Computed values

[LDA] cubic perovskite KNbO3, +2.4% uniaxial strain along [111], other dimensions held (remark: without LO-TO splitting): highest zone-center phonon frequency = 521 cm⁻¹ [observed: unstrained KNbO3 (cubic, Pm-3m): highest zone-centre phonon = 826 cm⁻¹ (710 K, LO3 mode, IR reflectance)]
[PBE] trigonal Cr2Mn7Ti3 in P-3m1, trigonal: formation energy = 0.0 eV per atom
[r²SCAN] orthorhombic Co2PdPt in Pmmm, orthorhombic, spins ferromagnetic: volume = 13 Å³ per atom
[PBEsol] ordered GaSe0.5S0.5, two-dimensional structure (remark: doubtful): electron affinity = 3.8 eV
[MACE-MPA-0 (machine-learned potential)] A15 GeNb3: volume = 17 Å³ per atom [observed: volume = 17.25 Å³/atom (diffraction)]
[GFN1-xTB (tight binding)] tetragonal ordered Sn0.125Si0.875 in P-4m2, tetragonal: bulk modulus = 81 GPa
[rSCAN] tetragonal KMgSb in P4/nmm, tetragonal, -1.5% biaxial strain in the (001) plane: mean electron effective mass = 0.29 electron masses
[r²SCAN] In2GaAlSb4 in Pmm2: lattice constant a = 4.492 Å, lattice constant b = 8.984 Å, lattice constant c = 6.361 Å, density = 5.261 g/cm³, mean distance to the nearest neighbour = 2.719 Å, shortest distance from Al to its first shell of neighbours = 2.693 Å